compound & symmetry & system & measured & functional & remark & result \\
\hline
TiCoCu2 & P4mm & - & - & PBE & - & mean Fermi velocity 2.703 10⁵ m/s \\
HfN & P63/mmc & - & - & PBE & doubtful & mean Fermi velocity 5.059 10⁵ m/s \\
orthorhombic InSbPAs & #25 & on the lattice of InGaPAs & - & PBEsol & doubtful & mean Fermi velocity 5.640 10⁵ m/s \\
tetragonal SnSb & #123 & +1.5% uniaxial strain along [110] & - & WC & doubtful & mean Fermi velocity 11.86 10⁵ m/s \\
cubic PtMo$_{3}$ & #221 & - & - & PW91 & doubtful & mean Fermi velocity 5.774 10⁵ m/s \\
tetragonal Co$_{2}$PdFe & #123 & - & - & revTPSS & doubtful & mean Fermi velocity 3.563 10⁵ m/s \\
cubic Ga$_{3}$Y & #221 & - & - & PBE & doubtful & mean Fermi velocity 7.730 10⁵ m/s \\
trigonal BaSi$_{2}$ & - & +1.5% shear strain between [11-20] and [0001] & - & WC & doubtful & mean Fermi velocity 5.724 10⁵ m/s \\
orthorhombic CuCaOS & #47 & at 10 GPa & - & PBE & - & mean Fermi velocity 5.894 10⁵ m/s \\
cubic CdAu & #221 & on the lattice of AuZn & - & LDA (VWN) & doubtful & mean Fermi velocity 15.91 10⁵ m/s \\
orthorhombic Ni$_{3}$Pd & #65 & +1% uniaxial strain along [001] & - & r2SCAN & doubtful & mean Fermi velocity 3.282 10⁵ m/s \\
trigonal SnPdAg$_{2}$ & #156 & - & - & PBE+rVV10L & doubtful & mean Fermi velocity 7.938 10⁵ m/s \\
hexagonal MnTe & #194 & at 6 GPa & MnTe (P63/mmc): ordered moment = 4.62 μB (for Mn, at 2 K, by neutron diffraction, on a single crystal) & LDA & - & mean Fermi velocity 3.116 10⁵ m/s; largest spin moment on one atom 3.770 μB \\
tetragonal AlCoAg$_{2}$ & #123 & at 6 GPa & - & PBEsol & - & mean Fermi velocity 3.171 10⁵ m/s \\
SiGe & P63/mmc & - & - & PBE & - & mean Fermi velocity 11.78 10⁵ m/s; energy relative to the R-3m structure 321.3 meV/atom \\
B2 AgLi & - & - & - & PBE & doubtful & mean Fermi velocity 10.13 10⁵ m/s \\